formula  space group  case  method  remark  result  expt.
Ga1 P1  P6$_3$/mmc  -  optB88-vdW  -  frequency of the lowest Γ-point optical mode (negative values denote imaginary frequencies) -133.7 cm⁻¹  -
LiV$_2$O$_4$ spinel  -  -  PBEsol  -  electronic DOS in a window of about ±0.4 eV centered on the Fermi energy 0.650 states/eV per atom; spin polarisation near the Fermi level 63.19 %; largest single-site spin moment (m$_{max}$) 0.952 μB  -
Ge1 Si1 Ta6  Pm$\bar{3}$  ε$_{biax}$ = -1% in the (001) plane  r²SCAN  -  mean atomic volume 16.7 Å³ per atom  -
C4 Nb1 Ta3  Pm$\bar{3}$m  -  PBE  -  unit cell dimension a 4.480 Å; density ρ 12.62 g/cm³; nearest-neighbor distance averaged over all atoms 2.240 Å  -
As2 Ga1 In1  Aem2  -  r²SCAN  -  largest Ga–ligand distance in the first coordination shell 2.497 Å  -
H2 O4 Te1  P2$_1$2$_1$2$_1$  ε$_{biax}$ = -0.75% in the (001) plane  MACE-MPA-0+D3(BJ) (machine-learned potential)  -  strain energy per atom 0.173 meV atom⁻¹; mean in-plane stress (negative in compression) -0.319 GPa  -
CdInAlO4  Imma  +4.5% biaxial strain in the (001) plane  LDA  -  direction-averaged hole mass m$_h$ (harmonic mean) 1.440 m_e  -
Ga2 La3 O10 Sr3  Fmm2  -  PBEsol  -  mean atomic volume 14.3 Å³ per atom  -
MoVS3Se  P3m1  -1.2% biaxial strain in the (0001) plane  LDA  -  electronic DOS in a window of about ±0.2 eV centered on the Fermi energy 0.525 states/eV per atom; largest single-site spin moment (m$_{max}$) 0.000 μB  -
La2IrCuSb4  P-4m2  -  revPBE  -  electronic DOS in a window of about ±0.2 eV centered on the Fermi energy 0.639 states/eV per atom  -
Hf2 S10 Zr3  I4/mmm  -  TPSS  -  electronic DOS in a window of about ±0.4 eV centered on the Fermi energy 0.191 states/eV per atom  -
Al1 Ga1 Lu2 O6  Cm  -  HSE06@PBE  -  computed bandgap 5.48 eV  -
BaZnF4  R-3m  at 5 GPa  PET-OMat-S (machine-learned potential)  -  mean atomic volume 14.7 Å³ per atom  BaZnF4 (Cmc21) at ambient pressure: volume 14.79 Å³/atom (10 K, diffraction)
A15 V3Ir  Pm-3n  -  PBEsol  -  computed bandgap 0.00 eV  band gap 0 eV (A15, a metal, no gap)
Zr2Si3C4Ge  R3m  -  LDA  -  electronic DOS in a window of about ±0.2 eV centered on the Fermi energy 0.191 states/eV per atom  -
Au1 V3  Pm$\bar{3}$n  using the V$_3$Co cell parameters  LDA  -  net magnetic moment μ 0.00 μB per atom  -
Mg1 Na1 O4 V1  Cmcm  -  PBEsol  -  density ρ 3.233 g/cm³; nearest-neighbor distance averaged over all atoms 1.825 Å; unit cell dimension a 5.599 Å; b-axis lattice constant 8.808 Å; lattice constant c 6.758 Å; avg. NN distance at the Mg site (2 neighbors) 2.034 Å  -
Ba1 Co2 La1 O6  P4/mmm  ε$_{biax}$ = +1% in the (001) plane  PBEsol  -  unit cell dimension a 3.888 Å; lattice constant c 7.493 Å; density ρ 7.183 g/cm³; nearest-neighbor distance averaged over all atoms 2.063 Å; d$_{min}$(Ba–first shell) 2.750 Å; largest Ba–ligand distance in the first coordination shell 2.802 Å  unstrained Ba1 Co2 La1 O6 (P4/mmm): a = 3.9, c = 7.716 Å (X-ray powder diffraction)
Cd1 O4 Sn2 Zn1  Pmm2  under 3 GPa pressure  r2SCAN+D3(BJ)  -  electronic DOS in a window of about ±0.2 eV centered on the Fermi energy 0.106 states/eV per atom  -
α-CsCl  Pm-3m  -1.5% biaxial strain in the (001) plane  PBEsol  -  computed lowest direct band-gap energy E$_{dir}$ 5.118 eV  unstrained CsCl (Pm-3m): band gap 8.3 eV
Cs1 F2 K1  P4/mmm  using the CsRbF$_2$ cell parameters  PBEsol  -  nearest-neighbor distance averaged over all atoms 2.901 Å; avg. NN distance at the K site (6 neighbors) 2.904 Å  -
MnFe4Co3  Cmm2  +1.5% biaxial strain in the (001) plane, other dimensions held  PBE  -  net magnetic moment μ 2.15 μB per atom  -
Mn6Zn2CSe  P4/mmm  -  MACE-MPA-0 (machine-learned potential)  -  mean atomic volume 14.3 Å³ per atom  -
fluorite-type CoSi2  Fm-3m  +3% shear strain between [001] and [110]  PBE  without LO-TO splitting  maximum zone-center phonon frequency (no LO-TO splitting) 338 cm⁻¹  -